{"formula": "Pt2NiPdGe2Si2", "sg": "#6", "xc": "DFT-PBEsol", "unit-cell parameter a [Å]": 5.491, "b-axis length [Å]": 3.554, "cell length c [Å]": 6.049, "mass density [g/cc]": 10.64, "average nearest-neighbor distance [Å]": 2.401, "angle between the a and c axes of the conventional cell [deg]": 90.10}
{"formula": "Zr6AlSb", "sg": "#12", "case": "biaxially strained by -1% in the (001) plane", "xc": "DFT-PBEsol", "unit-cell parameter a [Å]": 10.10, "b-axis length [Å]": 4.188, "cell length c [Å]": 8.740, "mass density [g/cc]": 6.895, "average nearest-neighbor distance [Å]": 2.999, "minimum first-shell coordination distance d_min of Sb [Å]": 3.100}
{"formula": "ordered In0.25Ga0.75Te", "sg": "#156", "xc": "PBE+D3(BJ)", "unit-cell parameter a [Å]": 4.139, "cell length c [Å]": 33.52, "mass density [g/cc]": 5.574, "average nearest-neighbor distance [Å]": 2.629, "minimum first-shell coordination distance d_min of Ga [Å]": 2.444, "maximum distance from Ga to its first-shell neighbors [Å]": 2.703}
{"formula": "Na2CuF4", "sg": "#14", "case": "+2% strain applied along the [010] axis", "xc": "DFT-PBE", "unit-cell parameter a [Å]": 3.343, "b-axis length [Å]": 9.615, "cell length c [Å]": 5.688, "mass density [g/cc]": 3.375, "average nearest-neighbor distance [Å]": 2.054, "minimum first-shell coordination distance d_min of Na [Å]": 2.319, "experimental value": "Na2CuF4 (P21/c): a = 3.267 Å (single crystal, single-crystal X-ray diffraction, on the paper's own axes)"}